First-principles data

We ran hybrid DFT (HSE06) on FeAsO4 (iron(III) arsenate) in Cmmm, orthorhombic and found that its theoretical band gap is 2.97 eV. We ran hybrid DFT (HSE06) on Ga2Se5 in I4/m and found that its theoretical band gap is 2.37 eV. When Bi3ClS4 in P2_1/m, monoclinic (start: r²SCAN) is calculated with GW (G₀W₀@r2SCAN), the theoretical band gap is 2.27 eV. We ran r2SCAN+rVV10 on KMo3Te3 in P6_3/m, hexagonal and found that its theoretical band gap is 0.00 eV. When Ca2Al3O6 in I-43m is calculated with hybrid DFT (HSE06), the theoretical band gap is 1.79 eV. We ran hybrid DFT (HSE06) on Sb4BO6(BO3) in P21 and found that its theoretical band gap is 4.68 eV. We ran hybrid DFT (HSE06) on Al4C4Hf in P6_3mc, hexagonal and found that its theoretical band gap is 0.64 eV. When Ru2WO6 in Pna21 is calculated with r2SCAN+U, the theoretical band gap is 0.07 eV. When Mg4B7F in P-3m1 is calculated with DFT (r2SCAN), the theoretical band gap is 0.00 eV. We ran GW (G₀W₀@r2SCAN) on Cs2SnO3 (cesium stannate) in Cmcm, orthorhombic and found that its theoretical band gap is 4.95 eV. We ran hybrid DFT (HSE06) on BiSbSe2Te2 in Cm, monoclinic and found that its theoretical band gap is 0.94 eV. In experiments on NaPSn (P63mc), the band gap is 0.95 eV (powder, diffuse reflectance). When NaPSn in P6_3mc, hexagonal is calculated with hybrid DFT (HSE06), the theoretical band gap is 1.06 eV. When Cs2InSb2 in Cmcm, orthorhombic is calculated with r2SCAN+rVV10, the theoretical band gap is 0.78 eV. Measurements on Ca3Ti2O7 (Cmc21) find a band gap of 3.94 eV (single crystal, 300 K, optical absorption). We ran DFT (r2SCAN) on Ca3Ti2O7 in Cmc21 and found that its theoretical band gap is 2.90 eV. We ran r2SCANh on MgO4SiV in Imma, orthorhombic and found that its theoretical band gap is 3.69 eV. We ran hybrid DFT (HSE06) on HfO12W6 in R-3, rhombohedral and found that its theoretical band gap is 0.61 eV.